Computed values

pyrite-type SnN₂ was studied in r²SCAN, where its volume equals 11.0 Å³/atom.

Within r²SCAN, one-dimensional long-period superstructure PdCu₃ [P4/mmm, #123] is found to have a volume of 12.4 Å³/atom. In the lab, PdCu3 (P4mm) shows a volume of 12.61 Å³/atom (diffraction).